Computed values

Crystal	Space group	System	expt.	Theory	Remark	Result
Au2CuAl3	P-3m1	-	-	EAM (force field)	without LO-TO splitting	ω_max(Γ) 229 1/cm
YAu5	P4/mmm	-	-	r²SCAN-L	-	volume 19.9 Å³ per atom
Ti6PtTe2	P-62m	-	-	r2SCAN	-	volume 18.1 Å³ per atom
FeNi4	Immm	+1.5% equibiaxial strain in (100)	unstrained FeNi4 (fcc, Fm-3m): saturation moment per atom = 1 μB (0 K)	HSE06	-	magnetic moment per atom 1.31 Bohr magnetons per atom
SrGaPO	P3m1	lattice fixed to that of BaGaPO	-	r2SCAN	doubtful: two programs disagree under PBEsol	average distance from the Sr site to its 3 nearest neighbors 2.495 angstrom
WCr2	Fmmm	-	-	HSE06	-	N(E) within ~0.4 eV of E_F 0.437 states/eV per atom
CaCu2Al	P63/mmc	on the lattice of BaCu2Al	-	HSE06	-	N(E) within ~0.2 eV of E_F 0.401 states/eV per atom
ScAu2Al	Fm-3m	-	band gap = 0 eV (a metal, no gap)	HSE06	-	calculated bandgap energy 0.00 eV
Li2Ba2ZrS5	C2/m	+0.5% equibiaxial strain in (001)	-	PBEsol	-	strain energy per atom 0.363 meV atom⁻¹; average in-plane stress (tensile positive) 0.511 GPa
LuGaB2O6	R-3	-	-	r2SCAN	-	incompressibility 184 GPa
Rb2HgSiSe4	I-42m	-	-	HSE06	-	volume 30.3 Å³ per atom
lithium sulfide (Li2S)	Pnma	-	-	PBEsol+D3(BJ)	-	calculated bandgap energy 3.84 eV
PtCuPS2	Cmc21	-	-	PBEsol	-	volume 16.2 Å³ per atom
K2InBiCl6	R3	[11-20]–[0001] shear strain: +3.38%	-	PBEsol	without LO-TO splitting	ω_max(Γ) 238 1/cm
PbHgSe2	P3m1	-	-	SevenNet-l3i5 (machine-learned potential)	without LO-TO splitting	ω_max(Γ) 151 1/cm
BaRhZn2	R3m	on the lattice of BaRhCu2	-	PBEsol	-	resistivity ρ at 300 K 39.4 μΩ cm
TiSnS4	P3m1	-	-	r²SCAN+D3(BJ)	-	volume 21.3 Å³ per atom
Sn2AlTaO6	R-3	-	-	LDA	-	calculated bandgap energy 1.83 eV
IrSiSe	P21/c	lattice fixed to that of IrSiTe	-	r2SCAN	-	average distance from each atom to its closest neighbor 2.457 angstrom; average distance from the Se site to its 4 nearest neighbors 2.666 angstrom
Mg2HgZn2O5	R3m	-	-	HSE06	-	calculated bandgap energy 1.25 eV
LaThN2I	P21/m	-	-	HSE06	-	volume 26.0 Å³ per atom
ZrCu2Zn	Fm-3m	-	-	vdW-DF-C09	-	heat of formation -0.27 eV atom⁻¹
BaHgAsH	P4/nmm	-	-	rev-vdW-DF2	-	N(E) within ~0.2 eV of E_F 0.141 states/eV per atom
Cd2Hg2ZnSe5	R3m	+1.2% equibiaxial strain in (10-10)	-	r2SCAN	-	perpendicular strain ε_⊥ along the (10-10) normal -1.311 %
beryllium selenide (BeSe)	P4/nmm	under uniaxial strain of -1% in the [100] direction	BeSe (F-43m): highest zone-centre phonon = 501 cm⁻¹ (film, Raman scattering)	GFN1-xTB (tight binding)	without LO-TO splitting	ω_max(Γ) 509 1/cm
HgTe	P3221	-	HgTe (4-coordinated): bulk modulus = 42.3 GPa	r2SCAN	-	incompressibility 14 GPa
Ag2AsPN4	I-4	-	-	r²SCAN+D3(BJ)-ATM	-	low-frequency dielectric constant 11.4
B2 TiRu	-	under uniaxial strain of -4.5% in the [111] direction	-	r2SCAN	without LO-TO splitting	ω_max(Γ) 262 1/cm
Hf6W3Pd2Au	Cmmm	-	-	HSE06	-	N(E) within ~0.4 eV of E_F 0.589 states/eV per atom; Γ-point frequency of the computational cell's topmost phonon branch 172.6 1/cm; alloy formation enthalpy from the P4/mmm parent compounds Hf2WPd and Hf2WAu 6.136 meV atom⁻¹
Ir2Al3	I4/mmm	-	-	r2SCAN	-	lowest Γ-point phonon frequency excluding acoustic modes (imaginary reported as negative) 114.0 1/cm
NbNi5	F-43m	under 6 GPa pressure	-	HSE06	without LO-TO splitting	ω_max(Γ) 472 1/cm
TePCl	P3m1	-	-	rVV10	-	Γ-point frequency of the computational cell's topmost phonon branch 325.1 1/cm